DFT results

Crystal, Space group, Case, Method, Remark, Result, expt.
AuBi₂ (111) surface, "Fm3̄m, no. 225", film thickness 8.2 Å, DFT (PBEsol), -, work function 4.09 eV, -
TiTaGe₂Si₂, "C2, no. 5", -, DFT (PBEsol), -, shortest distance between two atoms 2.553 Å, -
tetragonal Fe₂B (101) surface, -, film thickness 6.4 Å, optB86b-vdW, doubtful: it includes the strain energy of another functional's geometry, surface energy 3.15 J/m², -
YCrO₃ (100) surface, "Pnma, no. 62", film thickness 11.2 Å, DFT (PBE), not the ground state, mean distance to the nearest neighbour 2.008 Å; distance between the film's outermost nuclei 10.15 Å; shortest distance between two atoms 1.887 Å, -
BN, "P6̄m2, no. 187", "free-standing 2D crystal, N = 4 layers", hybrid DFT (HSE06), -, calculated band gap 5.67 eV, "BN (P-6m2): optical gap 5.83 eV (film, 1 layer, UV-vis absorption)"
W2SSe3, P3m1, "neutral S vacancy, 24-atom cell, from the pure elements", r2SCAN+rVV10, -, formation energy 3.88 eV, -
GeBi₂I₂, "R3̄m, no. 166", "free-standing 2D crystal, N = 2 layers", DFT-LDA, -, calculated band gap 0.00 eV, -
HfZrS₄, "C2/m, no. 12", -, PBE0@PBE, -, calculated smallest direct gap 2.347 eV, -
Sn₂GeSiO₈, "Imm2, no. 44", -, hybrid DFT (HSE06), -, calculated widest gap near the Fermi level 3.601 eV; calculated gap between filled and empty levels 3.601 eV, -
Ga2TeSe, R3m, -, PET-OMat-S+D3(BJ) (machine-learned potential), -, formation energy -0.41 eV per atom, -
KNaAu₄, "P6₃mc, no. 186", -, DFT (PBE), -, density of states within about 0.4 eV of the Fermi level 0.241 states/eV per atom; energy of mixing from KAu2 and NaAu2 in the P63/mmc structure 13.01 meV/atom, -
fluorite-type Al₂Cu, -, "Va_Al⁰ center, supercell of 48 atoms, under copper-rich conditions", PW91, doubtful: it includes the strain energy of another functional's geometry, formation energy 1.81 eV, -